Calculated properties

Eu3In2P4 (Pnnm), on the r2SCAN+rVV10 structure by PBEsol with Hubbard-I f levels (remark: probably, if the other bands' is wider than in PBEsol) -> calculated energy gap 0.9 eV [observed: band gap = 0.5 eV (approximate, from Eg/2kT fit over 130-300 K, resistivity vs temperature)]
rhombohedral LuNaS2 (R-3m, No. 166) by HSE06+D3 -> calculated energy gap 3.1 eV
orthorhombic Ga2Na2GeS6 (Fdd2, No. 43), single point on the r2SCAN geometry by PBEsol-1/2 -> calculated energy gap 3.6 eV [observed: band gap = 3.29 eV (orthorhombic)]
RbCoF3 (Pm-3m) by rVV10 -> calculated energy gap 0.8 eV
monoclinic LaCsP4O12 (P21, No. 4), single point on the r2SCAN geometry by HISS -> calculated energy gap 8.1 eV
α-Bi2O5Se by HSE06 hybrid DFT -> calculated energy gap 4.2 eV
orthorhombic Rb4GeP4Se12 (Pca21, No. 29) by AM05 (remark: it relaxed far from the starting structure) -> calculated energy gap 1.6 eV [observed: Rb4GeP4Se12 (orthorhombic): band gap = 2.0 eV]
Na2In2GeSe6 (Cc), on the r2SCAN+rVV10 structure by PBE0 -> calculated energy gap 3.1 eV [observed: band gap = 2.47 eV (monoclinic)]
orthorhombic Re2O7 (P212121, No. 19) by r2SCAN0 -> calculated energy gap 5.4 eV
calomel (HgCl) by revPBE+D3 -> calculated energy gap 2.4 eV [observed: band gap = 3.5 eV]
orthorhombic InBiBa2S5 (Cmc21, No. 36) by HSEsol -> calculated energy gap 2.2 eV [observed: band gap = 1.55 eV (UV-vis-NIR optical absorption)]
rhombohedral CrSc3O6 (R-3, No. 148) by optB88-vdW -> calculated energy gap 1.9 eV
rhombohedral ReCl3 (R-3m, No. 166) by r2SCAN+D4 -> calculated energy gap 1.1 eV
orthorhombic KV2O13I3 (Ima2, No. 46), single point on the r2SCAN geometry by B3LYP -> calculated energy gap 3.1 eV
AgAsSe2 (R-3m), on the r2SCAN structure by an optimally tuned hybrid with spin-orbit coupling -> calculated energy gap 0.2 eV [observed: AgAsSe2 (rocksalt (B1), Fm-3m): band gap = 0.9 eV]
alpha-Dy2S3, single point on the r2SCAN geometry by LC-ωPBE (remark: 4f levels left out) -> calculated energy gap 6.1 eV [observed: band gap = 1.77 eV (orthorhombic)]